{"compound": "orthorhombic InLa2Te", "space_group": "Cmcm", "method": "PET-OMAD-S (machine-learned potential)", "remark": "without LO-TO splitting", "highest-frequency Γ mode without LO–TO splitting [cm^-1]": 140}
{"compound": "trigonal Pb7Nb10", "space_group": "P-31m", "method": "r2SCAN", "K0 [GPa]": 111}
{"compound": "monoclinic HgPb2STeSe", "space_group": "Cm", "method": "PBEsol", "remark": "without LO-TO splitting", "highest-frequency Γ mode without LO–TO splitting [cm^-1]": 200}
{"compound": "orthorhombic CdAu2GeTe4", "space_group": "Amm2", "method": "r2SCAN", "electronic density of states near the Fermi level (within about 0.2 eV) [states/eV per atom]": 0.391}
{"compound": "rhombohedral antimony selenide", "method": "vdW-DF-cx", "V/N [Å³/atom]": 26.9, "experiment": "Sb2Se3 (Pnma): volume 27.09 Å³/atom (diffraction)"}
{"compound": "orthorhombic Mn2CaC2", "space_group": "Fddd", "system": "spins ferromagnetic", "method": "optB88-vdW", "computed band gap Eg [eV]": 0.00}
{"compound": "alpha-titanium trichloride", "method": "HSE06", "maximum local spin moment [μ_B]": 0.886}
{"compound": "tetragonal Ru2CaSrO6", "space_group": "P4/mmm", "method": "r2SCAN", "total magnetic moment per atom [μB per atom]": 0.42}
{"compound": "tetragonal ZnCu6Ni", "space_group": "P4/mmm", "method": "optPBE-vdW", "V/N [Å³/atom]": 12.2}
{"compound": "rhombohedral K5H4Br", "space_group": "R-3m", "method": "PBEsol", "frequency of the lowest Γ-point optical mode (negative values denote imaginary frequencies) [cm^-1]": 42.05}
{"compound": "MnPd3Zn4", "space_group": "P4/mmm", "system": "-2% biaxial strain in the (001) plane", "method": "PBEsol", "relative change in the (001) interplanar spacing [%]": 3.671}
{"compound": "tetragonal Ca2MnO4 (dicalcium manganate)", "space_group": "I4/mmm", "method": "HSE06", "remark": "not the ground state", "computed band gap Eg [eV]": 1.37}